{"formula": "ordered Mo0.5W0.5N2", "sg": "P-6m2", "case": "(2,2) superlattice", "xc": "r2SCAN meta-GGA", "volume [Å³ per atom]": 9.5}
{"formula": "HfGeO4", "sg": "I41/a", "xc": "CHGNet 0.3.0+D3(BJ) (machine-learned potential)", "volume [Å³ per atom]": 10.4, "experimental value": "volume 10.34 Å³/atom (diffraction)"}